Measurements on V3Pd (Pm-3n) find a = 4.828 Å (diffraction). Calculations on A15 V3Pd with LDA yield a density ρ of 8.244 g/cm^3, an average nearest-neighbor distance ⟨dNN⟩ of 2.424 angstrom, an a of 4.709 angstrom and a ⟨dNN⟩ (Pd site, 12-fold coordination) of 2.633 angstrom.

With GGA-PBE, we obtain for NiPt (R-3m) a density ρ of 15.54 g/cm^3, an average nearest-neighbor distance ⟨dNN⟩ of 2.641 angstrom, an a of 2.714 angstrom, a lattice constant c of 12.76 angstrom and a ⟨dNN⟩ (Pt site, 12-fold coordination) of 2.677 angstrom.

Calculations on In2GaAlP4 (Cm) with r²SCAN yield a density ρ of 4.098 g/cm^3, an average nearest-neighbor distance ⟨dNN⟩ of 2.408 angstrom, an a of 13.29 angstrom, a b-axis lattice constant of 4.003 angstrom, a lattice constant c of 6.966 angstrom and a β (conventional cell) of 99.88 degrees.

With GGA-PBEsol, we obtain for TaOTe (Pmn21) a density ρ of 10.18 g/cm^3, an average nearest-neighbor distance ⟨dNN⟩ of 2.292 angstrom, an a of 3.546 angstrom, a b-axis lattice constant of 5.339 angstrom, a lattice constant c of 5.592 angstrom and a ⟨dNN⟩ (Te site, 3-fold coordination) of 2.857 angstrom.

Calculations on Cd2TiGeO6 (R3) with GGA-PBE yield a density ρ of 6.066 g/cm^3, an average nearest-neighbor distance ⟨dNN⟩ of 1.977 angstrom, an a of 5.263 angstrom, a lattice constant c of 15.11 angstrom and a ⟨dNN⟩ (Cd site, 6-fold coordination) of 2.366 angstrom.

Calculations on BaSrF4 (Fd-3m) with GGA-PBE yield a density ρ of 4.468 g/cm^3, an average nearest-neighbor distance ⟨dNN⟩ of 2.585 angstrom and an a of 12.14 angstrom.

Calculations on Ba2SnTiO6 (P4mm) with GGA-PBE yield a density ρ of 6.330 g/cm^3, an average nearest-neighbor distance ⟨dNN⟩ of 2.158 angstrom, an a of 5.782 angstrom, a lattice constant c of 4.215 angstrom and a minimum pair distance r_min around Sn sites of 2.099 angstrom.

Calculations on BaMgS2O7 (Ama2) with r²SCAN yield a density ρ of 4.039 g/cm^3, an average nearest-neighbor distance ⟨dNN⟩ of 1.715 angstrom, an a of 5.276 angstrom, a b-axis lattice constant of 13.40 angstrom, a lattice constant c of 7.856 angstrom and a mean first-shell distance ⟨R⟩ for the S site of 1.800 angstrom.

With GGA-PBEsol, we obtain for HfVO4 (I-4m2) a density ρ of 6.657 g/cm^3, an average nearest-neighbor distance ⟨dNN⟩ of 1.947 angstrom, an a of 3.840 angstrom, a lattice constant c of 9.926 angstrom and a ⟨dNN⟩ (Hf site, 6-fold coordination) of 2.051 angstrom.

Calculations on MoNbO4 (Cmmm) with GGA-PBEsol yield a density ρ of 6.243 g/cm^3, an average nearest-neighbor distance ⟨dNN⟩ of 1.989 angstrom, an a of 6.922 angstrom, a b-axis lattice constant of 6.957 angstrom, a lattice constant c of 2.793 angstrom and a ⟨dNN⟩ (Mo site, 6-fold coordination) of 2.009 angstrom.

When Co2MnGe (Fm-3m) is measured, a = 5.75 Å (polycrystal, X-ray diffraction). With GGA-PBE, we obtain for full-Heusler Co2MnGe a density ρ of 8.659 g/cm^3, an average nearest-neighbor distance ⟨dNN⟩ of 2.482 angstrom, an a of 5.731 angstrom and a ⟨dNN⟩ (Ge site, 8-fold coordination) of 2.482 angstrom.

Calculations on VSi3 (Pm-3n) with GGA-PBEsol yield a density ρ of 4.273 g/cm^3, an average nearest-neighbor distance ⟨dNN⟩ of 2.429 angstrom, an a of 4.719 angstrom and a ⟨dNN⟩ (Si site, 14-fold coordination) of 2.742 angstrom.

Calculations on Rh3Cu3Al2 (R-3m) with GGA-PBE yield a density ρ of 8.444 g/cm^3, an average nearest-neighbor distance ⟨dNN⟩ of 2.533 angstrom, an a of 4.254 angstrom, a lattice constant c of 20.83 angstrom and a mean first-shell distance ⟨R⟩ for the Rh site of 2.756 angstrom.

With LDA, we obtain for LaCeB8C4 (I4/mmm) a density ρ of 5.464 g/cm^3, an average nearest-neighbor distance ⟨dNN⟩ of 1.744 angstrom, an a of 5.835 angstrom, a lattice constant c of 7.383 angstrom and a ⟨dNN⟩ (Ce site, 24-fold coordination) of 2.924 angstrom.

In experiments on GaN (F-43m), the density is 6.08 g/cm³ (zincblende) and a = 4.5 Å (zincblende, 298 K). With GGA-PBE, we obtain for zinc-blende gallium nitride (F-43m) a density ρ of 5.911 g/cm^3, an average nearest-neighbor distance ⟨dNN⟩ of 1.969 angstrom, an a of 4.548 angstrom and a minimum pair distance r_min around Ga sites of 1.969 angstrom.

Calculations on LiPbLaHf3O9 (P3m1) with GGA-PBE yield a density ρ of 7.951 g/cm^3, an average nearest-neighbor distance ⟨dNN⟩ of 2.092 angstrom, an a of 5.828 angstrom, a lattice constant c of 7.331 angstrom and a ⟨dNN⟩ (Pb site, 3-fold coordination) of 2.471 angstrom.